First-principles data

Calculations on RuTiBa2O6 [P4/mmm, tetragonal] with MACE-MPA-0 (machine-learned potential) yield a bulk modulus of 162 GPa. With BLYP, we obtain for AlAg2Li [P4/mmm, tetragonal] (+1.5% (001) biaxial strain) a V/N of 17.4 Å^3/atom. When unstrained AlAg2Li (Fm-3m) is measured, the volume is 15.74 Å³/atom (diffraction). With PET-OMAD-S+D3(BJ) (machine-learned potential), we obtain for cubic SrHfO3 [Pm-3m] (at 3 GPa) a V/N of 13.3 Å^3/atom. Calculations on NbTi5C3N3 [P3m1, trigonal] (under uniaxial strain of -3% in the [1-100] direction) with DFT (PBE) yield an average DOS within approximately ±0.4 eV of the Fermi level of 0.325 states/eV per atom, an E(ε) − E(0) of 13.40 meV/atom and a uniaxial normal stress (compression negative) of -14.31 GPa.